Simulation summary

revPBE run on β-quartz GeO2 finished: mean electron mass = 0.50 electron masses
PBE+D4 run on CdZn3S4 (Amm2) (remark: without LO-TO splitting) finished: top optical phonon = 347 cm⁻¹
SevenNet-l3i5 (machine-learned potential) run on HfRe2 (P6_3/mmc) finished: lowest optical phonon at the zone centre (negative if imaginary) = 57.24 cm⁻¹
GGA-PBE run on Co2Ni3Si10 (Immm), +1.5% [100]/[001] shear strain finished: mean distance to the nearest neighbour = 2.319 Å, shortest distance from Ni to its first shell of neighbours = 2.336 Å, longest distance from Ni to its first shell of neighbours = 2.355 Å
RPBE run on Sr2CuWO6 (Fm-3m) finished: density of states within about 0.2 eV of the Fermi level = 0.404 states/eV per atom
MACE-MPA-0 (machine-learned potential) run on Sc2Y2AlN5 (R3m) finished: bulk modulus = 185 GPa
GGA-PBE run on Rb (Im-3m) finished: volume = 91 Å³ per atom [expt.: volume = 88.23 Å³/atom (77 K, diffraction)]
r²SCAN run on Ba2PbTiO6 (Pmm2), -3.6% uniaxial strain along [100] finished: longest distance from Pb to its first shell of neighbours = 2.220 Å, mean transverse strain = 1.251 %
PBE+D3(BJ) run on WSnS4 (P-6m2), -1.2% biaxial strain in the (0001) plane finished: lattice constant a = 3.321 Å, lattice constant c = 12.02 Å, density = 6.230 g/cm³, mean distance to the nearest neighbour = 2.488 Å, shortest distance from S to its first shell of neighbours = 2.446 Å, longest distance from S to its first shell of neighbours = 2.531 Å
GGA-PBE run on Ag2AuBi (P-6m2) (remark: doubtful) finished: mean Fermi velocity = 9.532 10⁵ m/s
GW (G₀W₀@PBE) run on AlNbO4 (Cmmm), under biaxial strain of +2.4% in the (010) plane, other dimensions fixed finished: calculated band gap = 2.9 eV
SevenNet-0 (machine-learned potential) run on FePt3 (Pm-3m), keeping the Ni3Fe lattice finished: longitudinal speed of sound in a polycrystal = 8.083 km/s, transverse speed of sound in a polycrystal = 1.374 km/s, elastic Debye temperature = 210.1 K